Q: What does SCC-DFTB+LJ (tight binding) give for C52H32N6 in #2 (under 1.5 GPa pressure)?
A: The calculated band gap is 1.82 eV.

Q: What does CAM-B3LYP give for TiBr2I2 in Cmmm (+3.6% shear strain between [001] and [100])?
A: The calculated band gap is 4.01 eV.

Task: estimate the vdW-DF3-opt2 result for GeHf3SiTa in #40.
Answer: calculated band gap 0.00 eV

Q: What does hybrid DFT (HSE06) give for MnNiO8Te2 in #164 (using the MnNiSe2O8 cell parameters)?
A: The calculated band gap is 2.75 eV.

Q: What does hybrid DFT (HSE06) give for CoNbSe2 in #115 (under biaxial strain of +3.6% in the (001) plane)?
A: The calculated band gap is 0.00 eV.

Task: estimate the DFT (r2SCAN) result for Ca2N2Ni in #139 (strained +3.6% in shear between [001] and [110]).
Answer: calculated band gap 0.90 eV

Task: estimate the rVV10 result for coronene (C24H12).
Answer: calculated band gap 2.28 eV
Measurements on C24H12 (P21/c) find an optical gap of 2.8 eV (film, 100 nm, electron energy-loss spectroscopy).

Q: What does evGW@r²SCAN give for La4O12Ti3 in #148 (under biaxial strain of +0.8% in the (0001) plane)?
A: The calculated band gap is 5.56 eV.
In experiments on La4O12Ti3 (R-3), the optical gap is 3.9 eV (at an unstated temperature, from a diffuse-reflectance Tauc plot, on a powder).

Task: estimate the DFT (r2SCAN) result for Ag2SSe3SiZn in #8 (under biaxial strain of -2.4% in the (001) plane).
Answer: calculated band gap 1.37 eV

Task: estimate the hybrid DFT (HSE06) result for AlAs2In2P in #44.
Answer: calculated band gap 1.21 eV

Q: What does SCAN0 give for AlBiO6Pb2 in #225?
A: The calculated band gap is 2.56 eV.

Q: What does HISS give for Fe4Si4U in #87 (under biaxial strain of +3.6% in the (001) plane) (remark: not the ground state)?
A: The calculated band gap is 0.00 eV.

Q: What does hybrid DFT (HSE06) give for AlHf2O5 in #63 (using the Ti2AlO5 cell parameters)?
A: The calculated band gap is 0.00 eV.

Q: What does hybrid DFT (HSE06) give for F6NaTa in #225 (under biaxial strain of +2% in the (111) plane)?
A: The calculated band gap is 8.59 eV.

Q: What does hybrid DFT (HSE06) give for In3Nb5 in #65 (using the Hf5In3 cell parameters)?
A: The calculated band gap is 0.00 eV.

Task: estimate the PBEsol+SOC result for BeMg2SeTe2 in #44.
Answer: calculated band gap 1.57 eV

Q: What does HSE03 give for CCuMnSc2 in #123 (remark: not the ground state)?
A: The calculated band gap is 0.00 eV.

Q: What does DFT (PBEsol) give for Cu2GaFeO4 in P-6m2?
A: The calculated band gap is 0.00 eV.
As measured, CuGa0.5Fe0.5O2 (alloy, delafossite, R-3m) has an optical gap of 3.4 eV (film, direct).

Task: estimate the HSE12s result for Hg3Zn3SSe5 in P3m1 (+3.6% biaxial strain in the (0001) plane, other dimensions held).
Answer: calculated band gap 0.64 eV

Task: estimate the DFT-LDA result for Cd2Hg5S7 in R3m.
Answer: calculated band gap 0.00 eV

Task: estimate the hybrid DFT (HSE06) result for MnO6Sr2W in #14 (+2.4% biaxial strain in (100), no Poisson relaxation) (remark: not the ground state).
Answer: calculated band gap 2.92 eV

Task: estimate the hybrid DFT (HSE06) result for TaW2Se4Te2 in P3m1.
Answer: calculated band gap 0.00 eV

Q: What does r²SCAN0 give for chalcopyrite ZnGeAs2 in I-42d (at 2 GPa)?
A: The calculated band gap is 1.97 eV.
Experimentally, ZnGeAs2 (chalcopyrite, I-42d) at ambient pressure has a band gap of 1.15 eV (at Γ).

Task: estimate the PBEsol+DMFT result for Ti2CrIr2CuGa2 in P-4m2 (+1% uniaxial strain along [100]).
Answer: calculated band gap 0.00 eV

Q: What does HLE17 give for alpha-NbO2 in #88 (under 6 GPa pressure)?
A: The calculated band gap is 0.72 eV.
Measurements on NbO2 (I41/a) at ambient pressure find a band gap of 0.88 eV.

Task: estimate the HSE12 result for Pt3Ni2 in P-1 (no spin).
Answer: calculated band gap 0.00 eV

Task: estimate the hybrid DFT (HSE06) result for O12Pb2W2Y2Zn in #148 (under biaxial strain of -0.5% in the (0001) plane).
Answer: calculated band gap 3.82 eV

Q: What does DFT (r2SCAN) give for Mn2S3 in #167 (under 6 GPa pressure)?
A: The calculated band gap is 0.00 eV.

Task: estimate the rev-vdW-DF2 result for TaSn2PtS8 in P2/m (+1% biaxial strain in the (001) plane, other dimensions held).
Answer: calculated band gap 0.00 eV

Q: What does hybrid DFT (HSE06) give for B3AlP3As in Pmm2?
A: The calculated band gap is 0.76 eV.

Q: What does DFT-LDA give for Cd3S4Se2Sn3 in #12 (remark: doubtful: the gap is so narrow that the bands may be crossed or inverted)?
A: The calculated band gap is 0.03 eV.

Task: estimate the hybrid DFT (HSE06) result for TiAu4 in I4/m (+3% uniaxial strain along [110], other dimensions held).
Answer: calculated band gap 0.00 eV